{"formula": "orthorhombic Fe6Co2Pt3Ni", "sg": "Amm2", "case": "biaxial ε_∥ = +0.75%, (100) plane", "xc": "PBEsol", "lattice parameter along the a axis [Å]": 3.513, "unit cell dimension b [Å]": 5.286, "c [Å]": 15.78, "ρ_calc [g/cm³]": 12.44, "mean nearest-neighbour distance [Å]": 2.495, "shortest Fe–neighbor distance in the first coordination shell [Å]": 2.413}
{"formula": "tetragonal Cu4O3", "sg": "I41/amd", "case": "biaxial ε_∥ = -1.6%, (110) plane", "xc": "r2SCAN", "lattice parameter along the a axis [Å]": 5.842, "c [Å]": 9.688, "ρ_calc [g/cm³]": 6.077, "mean nearest-neighbour distance [Å]": 1.853, "shortest Cu–neighbor distance in the first coordination shell [Å]": 1.820, "first-shell Cu bond distance (max.) [Å]": 1.980, "expt.": "unstrained Cu4O3 (paramelaconite, tetragonal, I41/amd): a = 5.84, c = 9.93 Å, density 6.04 g/cm³"}
{"formula": "trigonal Mo2Se3Te", "sg": "P3m1", "xc": "r²SCAN+rVV10", "lattice parameter along the a axis [Å]": 3.366, "c [Å]": 13.37, "ρ_calc [g/cm³]": 7.043, "mean nearest-neighbour distance [Å]": 2.567}
{"formula": "rhombohedral Ca2Ni6SnC", "sg": "R-3m", "case": "biaxial ε_∥ = +2.4%, (0001) plane", "xc": "r2SCAN", "lattice parameter along the a axis [Å]": 5.473, "c [Å]": 17.75, "ρ_calc [g/cm³]": 6.090, "mean nearest-neighbour distance [Å]": 2.171, "shortest C–neighbor distance in the first coordination shell [Å]": 1.903, "first-shell C bond distance (max.) [Å]": 1.903}
{"formula": "monoclinic Ni8As2P", "sg": "C2/m", "case": "biaxial ε_∥ = -0.8%, (001) plane", "xc": "r2SCAN", "lattice parameter along the a axis [Å]": 12.67, "unit cell dimension b [Å]": 3.724, "c [Å]": 5.774, "ρ_calc [g/cm³]": 8.692, "mean nearest-neighbour distance [Å]": 2.280, "shortest P–neighbor distance in the first coordination shell [Å]": 2.231}
{"formula": "trigonal InAl3As2P2", "sg": "P3m1", "case": "-0.5% uniaxial deformation along [11-20]", "xc": "HSE06", "lattice parameter along the a axis [Å]": 4.008, "c [Å]": 13.19, "ρ_calc [g/cm³]": 3.702, "mean nearest-neighbour distance [Å]": 2.418, "shortest P–neighbor distance in the first coordination shell [Å]": 2.366, "first-shell P bond distance (max.) [Å]": 2.501}
{"formula": "V3Ag", "sg": "Pm-3m", "case": "at 5 GPa", "xc": "r2SCAN", "lattice parameter along the a axis [Å]": 3.820, "ρ_calc [g/cm³]": 7.765, "mean nearest-neighbour distance [Å]": 2.701, "shortest V–neighbor distance in the first coordination shell [Å]": 2.701, "first-shell V bond distance (max.) [Å]": 2.701, "volume change [%]": -2.595}
{"formula": "Mg2PtGaO6", "sg": "R3", "xc": "r2SCAN", "lattice parameter along the a axis [Å]": 5.106, "c [Å]": 13.58, "ρ_calc [g/cm³]": 6.652, "mean nearest-neighbour distance [Å]": 1.970}
{"formula": "AgC6F5", "sg": "Cmcm", "xc": "HSE06+D3", "lattice parameter along the a axis [Å]": 10.04, "unit cell dimension b [Å]": 11.35, "c [Å]": 5.664, "ρ_calc [g/cm³]": 2.830, "mean nearest-neighbour distance [Å]": 1.415, "shortest F–neighbor distance in the first coordination shell [Å]": 1.330, "expt.": "a = 9.87, b = 11.4, c = 5.612 Å (173 K, diffraction, on the paper's own axes)"}
{"formula": "zinc-blende ZnTe", "xc": "HSE06", "lattice parameter along the a axis [Å]": 6.144, "ρ_calc [g/cm³]": 5.526, "mean nearest-neighbour distance [Å]": 2.661, "shortest Te–neighbor distance in the first coordination shell [Å]": 2.661, "first-shell Te bond distance (max.) [Å]": 2.661, "expt.": "a = 6.101 Å (powder, X-ray diffraction), density 5.65 g/cm³ (zincblende, 300 K)"}
{"formula": "cubic TaCoSi", "sg": "F-43m", "xc": "r2SCAN", "lattice parameter along the a axis [Å]": 5.593, "ρ_calc [g/cm³]": 10.17, "mean nearest-neighbour distance [Å]": 2.422}
{"formula": "hexagonal Mn6BGe2", "sg": "P-62m", "case": "+1% uniaxial deformation along [11-20]", "xc": "r2SCAN", "lattice parameter along the a axis [Å]": 6.485, "c [Å]": 3.161, "ρ_calc [g/cm³]": 6.968, "mean nearest-neighbour distance [Å]": 2.384, "shortest B–neighbor distance in the first coordination shell [Å]": 2.196, "first-shell B bond distance (max.) [Å]": 2.197}
{"formula": "tetragonal CdSn4Se5", "sg": "I4/m", "xc": "PBEsol", "lattice parameter along the a axis [Å]": 9.295, "c [Å]": 5.908, "ρ_calc [g/cm³]": 6.390, "mean nearest-neighbour distance [Å]": 2.872, "shortest Sn–neighbor distance in the first coordination shell [Å]": 2.914, "first-shell Sn bond distance (max.) [Å]": 3.079}
{"formula": "trigonal Mo3Se4Te2", "sg": "P3m1", "case": "P = 3 GPa", "xc": "HSE06+D3", "lattice parameter along the a axis [Å]": 3.299, "c [Å]": 19.91, "ρ_calc [g/cm³]": 7.599, "mean nearest-neighbour distance [Å]": 2.559, "shortest Te–neighbor distance in the first coordination shell [Å]": 2.660, "first-shell Te bond distance (max.) [Å]": 2.661}
{"formula": "Na2Al2As3", "sg": "P21/c", "case": "-2.4% biaxial strain in the (010) plane", "xc": "HSE06", "lattice parameter along the a axis [Å]": 12.81, "unit cell dimension b [Å]": 6.808, "c [Å]": 14.13, "ρ_calc [g/cm³]": 3.502, "mean nearest-neighbour distance [Å]": 2.582, "shortest Al–neighbor distance in the first coordination shell [Å]": 2.440, "expt.": "Na2Al2As3 (P21/c): a = 13.114, b = 6.71, c = 14.448 Å (diffraction structure determination, on the paper's own axes)"}
{"formula": "monoclinic K2Cd2STeSe", "sg": "Cm", "xc": "HSE06", "lattice parameter along the a axis [Å]": 14.71, "unit cell dimension b [Å]": 4.465, "c [Å]": 8.142, "ρ_calc [g/cm³]": 3.986, "mean nearest-neighbour distance [Å]": 2.765, "conventional-cell β [deg]": 122.5}
{"formula": "tetragonal Rb2NiBr5", "sg": "I4mm", "xc": "r2SCAN", "lattice parameter along the a axis [Å]": 7.536, "c [Å]": 9.676, "ρ_calc [g/cm³]": 3.802, "mean nearest-neighbour distance [Å]": 2.692}
{"formula": "In3Al2PSb4", "sg": "C2", "case": "+1.5% biaxial strain in the (001) plane", "xc": "HSE06", "lattice parameter along the a axis [Å]": 14.09, "unit cell dimension b [Å]": 6.344, "c [Å]": 9.821, "ρ_calc [g/cm³]": 4.916, "mean nearest-neighbour distance [Å]": 2.605, "shortest Sb–neighbor distance in the first coordination shell [Å]": 2.685}
{"formula": "Rh4Co5Ni", "sg": "P-6m2", "xc": "PBEsol", "lattice parameter along the a axis [Å]": 2.587, "c [Å]": 20.46, "ρ_calc [g/cm³]": 10.71, "mean nearest-neighbour distance [Å]": 2.479, "shortest Ni–neighbor distance in the first coordination shell [Å]": 2.436, "first-shell Ni bond distance (max.) [Å]": 2.587}
{"formula": "monoclinic Mg2WN3", "sg": "C2/c", "xc": "r2SCAN", "lattice parameter along the a axis [Å]": 9.529, "unit cell dimension b [Å]": 6.152, "c [Å]": 5.433, "ρ_calc [g/cm³]": 6.441, "mean nearest-neighbour distance [Å]": 1.984, "conventional-cell β [deg]": 117.3}
{"formula": "hexagonal Rb2KAs", "sg": "P63/mmc", "case": "biaxial ε_∥ = +1%, (0001) plane", "xc": "HSE06", "lattice parameter along the a axis [Å]": 5.965, "c [Å]": 10.85, "ρ_calc [g/cm³]": 2.831, "mean nearest-neighbour distance [Å]": 3.520, "shortest Rb–neighbor distance in the first coordination shell [Å]": 3.596, "first-shell Rb bond distance (max.) [Å]": 3.899}
{"formula": "tetragonal IrMn", "sg": "P4/mmm", "case": "biaxial ε_∥ = +1.5%, (001) plane", "xc": "PBEsol", "lattice parameter along the a axis [Å]": 2.700, "c [Å]": 3.534, "ρ_calc [g/cm³]": 15.93, "mean nearest-neighbour distance [Å]": 2.602, "shortest Mn–neighbor distance in the first coordination shell [Å]": 2.602, "first-shell Mn bond distance (max.) [Å]": 2.700, "expt.": "unstrained IrMn (P4/mmm): a = 2.726, c = 3.643 Å (diffraction)"}
{"formula": "tetragonal ZrTiFe2Ir2Ga2", "sg": "P-4m2", "xc": "PBEsol", "lattice parameter along the a axis [Å]": 4.269, "c [Å]": 6.072, "ρ_calc [g/cm³]": 11.62, "mean nearest-neighbour distance [Å]": 2.600}
{"formula": "FePd9Zn2", "sg": "P4/mmm", "xc": "PBEsol", "lattice parameter along the a axis [Å]": 3.844, "c [Å]": 11.50, "ρ_calc [g/cm³]": 11.18, "mean nearest-neighbour distance [Å]": 2.700}
{"formula": "Ti3NbC2N2", "sg": "R3m", "xc": "r2SCAN", "lattice parameter along the a axis [Å]": 3.060, "c [Å]": 29.96, "ρ_calc [g/cm³]": 5.917, "mean nearest-neighbour distance [Å]": 2.143}
{"formula": "trigonal Ge4Si5C3", "sg": "P3m1", "case": "biaxial ε_∥ = +0.8%, (0001) plane", "xc": "r2SCAN", "lattice parameter along the a axis [Å]": 3.562, "c [Å]": 17.58, "ρ_calc [g/cm³]": 4.014, "mean nearest-neighbour distance [Å]": 2.077, "shortest C–neighbor distance in the first coordination shell [Å]": 1.888, "first-shell C bond distance (max.) [Å]": 2.151}
{"formula": "TiRh4Al5", "sg": "P4/mmm", "case": "-2.25% biaxial strain in the (001) plane", "xc": "r2SCAN", "lattice parameter along the a axis [Å]": 2.888, "c [Å]": 16.27, "ρ_calc [g/cm³]": 7.269, "mean nearest-neighbour distance [Å]": 2.581, "shortest Al–neighbor distance in the first coordination shell [Å]": 2.544, "first-shell Al bond distance (max.) [Å]": 3.086}
{"formula": "triclinic C18H4Cl4N4S4", "sg": "P-1", "xc": "HSE06+D3", "lattice parameter along the a axis [Å]": 6.186, "unit cell dimension b [Å]": 7.922, "c [Å]": 10.33, "ρ_calc [g/cm³]": 1.877, "mean nearest-neighbour distance [Å]": 1.365, "shortest Cl–neighbor distance in the first coordination shell [Å]": 1.704, "expt.": "a = 6.1, b = 7.63, c = 10.25 Å (single crystal, single-crystal X-ray diffraction, on the paper's own axes)"}
{"formula": "triclinic Cd2Ge2PBi2As", "sg": "P1", "xc": "r2SCAN", "lattice parameter along the a axis [Å]": 6.010, "unit cell dimension b [Å]": 6.340, "c [Å]": 7.431, "ρ_calc [g/cm³]": 6.444, "mean nearest-neighbour distance [Å]": 2.537}
{"formula": "trigonal PtSeTe", "sg": "P3m1", "xc": "rev-vdW-DF2", "lattice parameter along the a axis [Å]": 3.947, "c [Å]": 5.043, "ρ_calc [g/cm³]": 9.804, "mean nearest-neighbour distance [Å]": 2.627}
{"formula": "orthorhombic PF3", "sg": "Ama2", "xc": "HSE06+D3", "remark": "doubtful: two programs disagree under rev-vdW-DF2", "lattice parameter along the a axis [Å]": 8.023, "unit cell dimension b [Å]": 8.137, "c [Å]": 4.472}
{"formula": "tetragonal GeMg4O5", "sg": "I4/mmm", "xc": "r2SCAN", "lattice parameter along the a axis [Å]": 3.063, "c [Å]": 21.77, "ρ_calc [g/cm³]": 4.062, "mean nearest-neighbour distance [Å]": 2.084, "shortest Mg–neighbor distance in the first coordination shell [Å]": 2.055, "first-shell Mg bond distance (max.) [Å]": 2.320}